Simulation summary

1. Ti$_3$ZnN (Cmcm), (001) slab: DFT-r2SCAN surface energy per unit area 2.15 J/m^2
2. La$_4$Sb$_3$Te (I4/mmm): r²SCAN+rVV10 modulus of rigidity 34 GPa, elastic modulus (E) 85 GPa
3. Al$_2$SiTe (I$\bar{4}$2d): DFT-r2SCAN D$_{calc}$ 3.29 g/cc, E$_{compound}$ − E$_{competing}$ phases 37 meV/atom, cohesive energy of the solid 3.73 eV/atom
4. Nd$_3$GeTe$_2$ (Fddd): r²SCAN+rVV10 D$_{calc}$ 6.86 g/cc, E$_{compound}$ − E$_{competing}$ phases -24 meV/atom, total density of states (TDOS) at E$_F$ 0.35 per eV per atom
5. CaAl$_5$ (P6/mmm): r²SCAN+rVV10 D$_{calc}$ 2.47 g/cc, E$_{compound}$ − E$_{competing}$ phases 46 meV/atom, cohesive energy of the solid 3.63 eV/atom, total density of states (TDOS) at E$_F$ 0.36 per eV per atom
6. Na$_3$CoO$_3$ (P$\bar{1}$): r²SCAN+U E$_f$ -1.50 eV/atom
7. Ruddlesden-Popper Ca$_2$MnO$_4$ (I4$_1$/acd): DFT-r2SCAN largest atomic magnetic moment 2.38 μ_B, magnetisation μ$_{0M}$ 0.00 T, energy gain of the FM state over the most stable alternative spin configuration -48.2 meV per magnetic atom [experimental value: ordered moment = 2.6 μB (for Mn, 1.5 K, neutron powder diffraction)]
8. La3AsS3 (P213): DFT-r2SCAN E$_f$ -2.32 eV/atom